First-principles data

Formula & Space group & System & Method & Calculated band-gap energy [eV] & lab value \\
\hline
ZrTiC2 & P4/mmm & (110) surface, 9.1 Å film & DFT-LDA & 0.00 & - \\
HfO$_{2}$ & - & (001) thin film, ~10 Å thick, outermost O replaced by Se & HSE06@PBE & 3.40 & - \\
NaBiTe2 & R3m & (11-20) surface, 7.9 Å film & PBE0@PBE & 2.21 & - \\
orthorhombic MgSnO$_{2}$I$_{2}$ & Pmm2 & two-dimensional (2D) nanosheet, layer number N = 1 & PBE+D3 & 0.00 & - \\
scheelite-type YAsO4 & I41/a & (001) surface, 8.4 Å film & HSE06@PBE & 5.79 & - \\
TiSb2 & I4/mcm & (101) surface, 8.7 Å film & DFT-LDA & 0.00 & - \\
monoclinic Ag$_{2}$CO$_{3}$ & - & (001)-oriented surface, 14.8 Å thick & DFT (PBE) & 0.82 & bulk Ag2CO3 (monoclinic, P21/m): band gap = 2.5 eV \\
orthorhombic TiGeO$_{4}$ & Cmmm & (100)-oriented surface, 6.4 Å thick & DFT (PBEsol) & 2.63 & - \\
orthorhombic LiGe$_{2}$N$_{3}$ & Cmc2$_{1}$ & (110)-oriented surface, 9.6 Å thick & HSE06+D3(BJ) & 3.79 & bulk LiGe2N3 (Cmc21): band gap = 4.16 eV \\
Al4Ga2As3I3 & Cm & - & DFT-LDA & 0.00 & - \\
rhombohedral MgZrN$_{2}$ & R$\bar{3}$m & - & r2SCAN+rVV10 & 1.44 & - \\
monoclinic GeSiO$_{4}$ & P2$_{1}$/c & - & HSE06@PBE & 4.57 & - \\
orthorhombic KNaSe & Pnma & - & HSE06@PBE & 2.87 & - \\
monoclinic SnGeSb$_{2}$Te$_{5}$ & Cm & (010)-oriented surface, 12.2 Å thick & DFT (PBEsol) & 0.49 & - \\
Ge2NPO & Cc & (010) surface, 12.4 Å film & DFT (PBE) & 1.33 & - \\
Al2Ru & Fm-3m & - & optB88-vdW & 0.00 & Al2Ru (Fddd): band gap = 0.3 eV (polycrystal, 95% dense, Arrhenius fit of resistivity above 500 K) \\